First-principles data

MACE-MPA-0 (machine-learned potential) run on MgCd2SnO4 (magnesium cadmium tin oxide) (space group No. 156) (remark: without LO-TO splitting) finished: top zone-centre optical mode = 513 cm^-1
r²SCAN run on KBiTe2 (potassium bismuth telluride) (space group No. 166), +1.6% (0001) biaxial strain (remark: without LO-TO splitting) finished: top zone-centre optical mode = 124 cm^-1
LDA run on Cu2SeTe (space group P-6m2), -0.8% uniaxial strain along [0001] (remark: without LO-TO splitting) finished: top zone-centre optical mode = 204 cm^-1
PBE run on intermetallic CaCdSn2 (space group No. 123), -1.2% (001) biaxial strain (remark: without LO-TO splitting) finished: top zone-centre optical mode = 190 cm^-1
PBEsol run on ordered Sn0.5Ge0.5O2 (space group No. 109), +1.5% (001) biaxial strain (remark: without LO-TO splitting) finished: top zone-centre optical mode = 770 cm^-1
MACE-MPA-0 (machine-learned potential) run on HfWO5 (space group Pmn21) (remark: without LO-TO splitting) finished: top zone-centre optical mode = 859 cm^-1
PBEsol run on cubic Ag2O (remark: without LO-TO splitting) finished: top zone-centre optical mode = 562 cm^-1; vs lab value: highest zone-centre phonon 540 cm⁻¹ (powder, 300 K, far-infrared absorption)
PET-MAD-S 1.6 (machine-learned potential) run on Cu3BiPAs2 (space group No. 187) (remark: without LO-TO splitting) finished: top zone-centre optical mode = 346 cm^-1
r²SCAN run on L10 MnGa (space group No. 123), under 3 GPa pressure (remark: without LO-TO splitting) finished: top zone-centre optical mode = 261 cm^-1
PET-OMAD-S+D3(BJ) (machine-learned potential) run on BiSbSe2Te (space group No. 160) (remark: without LO-TO splitting) finished: top zone-centre optical mode = 183 cm^-1; vs lab value: highest zone-centre phonon 186.6 cm⁻¹ (5 K, polarised Raman scattering)
LDA run on intermetallic NbPt3 (space group No. 221) (remark: without LO-TO splitting) finished: top zone-centre optical mode = 174 cm^-1
r²SCAN run on zircon (ZrSiO4), uniaxial strain ∥ [110]: -4.5%, transverse dimensions constant (remark: without LO-TO splitting) finished: top zone-centre optical mode = 1068 cm^-1; vs lab value: unstrained ZrSiO4 (zircon, tetragonal, I41/amd): highest zone-centre phonon 1008 cm⁻¹ (Raman spectroscopy)
GFN1-xTB (tight binding) run on LiMo3Se6 (lithium molybdenum selenide) (space group No. 164) (remark: doubtful: it relaxed to a cell whose proportions differ from the given one's by over 8%; without LO-TO splitting) finished: top zone-centre optical mode = 342 cm^-1
PET-OMAD-S+D3(BJ) (machine-learned potential) run on WS2 (tungsten sulfide) (space group No. 194), uniaxial strain ∥ [11-20]: +2%, transverse dimensions constant (remark: without LO-TO splitting) finished: top zone-centre optical mode = 434 cm^-1; vs lab value: unstrained WS2 (P63/mmc): highest zone-centre phonon 438.3 cm⁻¹ (powder, 300 K, infrared reflectance)
PBE+D3 run on Li2S (lithium sulfide) (space group No. 225), in the Li2Se lattice (remark: without LO-TO splitting) finished: top zone-centre optical mode = 325 cm^-1; vs lab value: unstrained Li2S (Fm-3m): highest zone-centre phonon 373 cm⁻¹ (powder, Raman spectroscopy)
PBE run on Pb2ZrTiO6 (lead zirconium titanium oxide) (space group No. 99), -1% [001] uniaxial strain (remark: without LO-TO splitting) finished: top zone-centre optical mode = 738 cm^-1